| formula | space group | case | observed | functional | remark | result |
|---|---|---|---|---|---|---|
| CuGa<sub>2</sub>SiN<sub>4</sub> | P-6m2, No. 187 | +1.5% equibiaxial strain in (0001) | - | MACE-MPA-0 (machine-learned potential) | - | mean atomic volume 11 Å^3/atom |
| zinc-blende aluminum phosphide | F-43m, No. 216 | -0.8% equibiaxial strain in (110) | unstrained AlP (F-43m): smallest direct gap = 3.62 eV (experimental value from Madelung's handbook) | GW (G₀W₀@LDA) | - | calculated lowest direct bandgap 3.857 eV |
| Pb4S2SeTe | Pmm2 | at 4 GPa | - | PBE0@PBE | doubtful: the k-points may have missed a band edge, or a crossing of bands | calculated energy band gap 0.9 eV |
| Cs<sub>2</sub>GeBrI<sub>5</sub> | I4mm, No. 107 | cell parameters taken from Cs<sub>2</sub>SnBrI<sub>5</sub> | - | DFT-LDA | - | lowest zone-center optical phonon frequency (negative if imaginary) 12.22 cm^-1 |
| silicon carbide (SiC) | Pmm2, No. 25 | +1.5% equibiaxial strain in (100) | unstrained SiC (R3m): volume = 10.33 Å³/atom (diffraction) | GFN1-xTB (tight binding) | - | mean atomic volume 12 Å^3/atom |
| calcium titanate (CaTiO<sub>3</sub>) | P4mm, No. 99 | - | CaTiO3 (Pnma): electronic permittivity = 6 (square of refractive index); CaTiO3 (perovskite, Pnma): refractive index = 2.34 (natural mineral), size of the birefringence = 0.017 (at 589 nm) | r2SCAN+D3(BJ)-ATM | - | lowest zone-center optical phonon frequency (negative if imaginary) 135.2 cm^-1; relative permittivity ε<sub>r</sub> (electronic contribution, averaged over directions) 5.037; directionally averaged long-wavelength refractive index 2.244; extraordinary minus ordinary refractive index -0.103 |
| ZnSnO<sub>2</sub> | I4mm, No. 107 | - | - | SevenNet-0+D3(BJ) (machine-learned potential) | - | mean atomic volume 16 Å^3/atom |
| SnGe3 | P-6m2 | +1% biaxial strain in the (0001) plane | - | r2SCAN meta-GGA | - | out-of-plane strain normal to (0001) -0.423 % |
| Cr<sub>2</sub>ZrTiN<sub>4</sub> | Pmm2, No. 25 | +1.5% [010] uniaxial strain | - | DFT (PBEsol) | - | mean atomic volume 10 Å^3/atom |
| La<sub>2</sub>PbSnS<sub>6</sub> | P2<sub>1</sub>/c, No. 14 | -1.2% [100] uniaxial strain | - | DFT (PBEsol) | - | unit cell dimension a 9.651 Å; b-axis lattice constant 6.718 Å; unit-cell edge length c 7.513 Å; density 5.427 g/cm^3; mean nearest-neighbour (NN) spacing 2.654 Å; shortest Sn–X distance (X in the first shell) 2.493 Å |
| beta-H<sub>2</sub>NiO<sub>2</sub> | - | - | formation enthalpy = -529.7 kJ/mol, or -1.098 eV/atom (298 K) | rev-vdW-DF2 | - | ΔH<sub>f</sub> -0.9 eV atom⁻¹ |
| aluminum tantalate (AlTaO<sub>4</sub>) | P2/c, No. 13 | - | - | DFT (PBE) | - | ⟨d<sub>NN</sub>⟩ (Al site, 8-fold coordination) 2.199 Å |
| c-Zr3N4 | I-43d | - | - | MACE-MPA-0 (machine-learned potential) | without LO-TO splitting | maximum zone-center phonon frequency (no LO-TO splitting) 599 cm^-1 |
| Li<sub>4</sub>AgAlSn<sub>2</sub> | C2/m, No. 12 | - | - | PET-OMAD-S (machine-learned potential) | without LO-TO splitting | maximum zone-center phonon frequency (no LO-TO splitting) 377 cm^-1 |
| ZrSi<sub>7</sub>C<sub>8</sub> | P3m1, No. 156 | - | - | PET-OMAD-S (machine-learned potential) | - | ΔH<sub>f</sub> -0.2 eV atom⁻¹ |
| Fe<sub>2</sub>CoPt | Amm2, No. 38 | - | - | DFT-LDA | - | electronic density of states near the Fermi level (within about 0.4 eV) 1.136 states/eV per atom; DOS spin polarization near E<sub>F</sub> -37.68 %; largest local magnetic moment (spin contribution) 2.653 μ_B |